We ran PBE on rutile HfO2 (P42/mnm) and found that its volume is 12.8 Å³ per atom. Experiment gives HfO2 (P21/c) a volume of 11.53 Å³/atom (diffraction).
When ZrTa3Nb4N8 (No. 156) is calculated with r²SCAN, the volume is 10.8 Å³ per atom.
We ran PBEsol on rock-salt gallium nitride and found that its energy relative to the wurtzite structure is 437.2 meV/atom.
When ordered Sc0.5In0.25Ga0.25N (No. 11) (-2.4% biaxial strain parallel to (001), zero out-of-plane strain) is calculated with PBE0, the calculated band gap is 3.25 eV.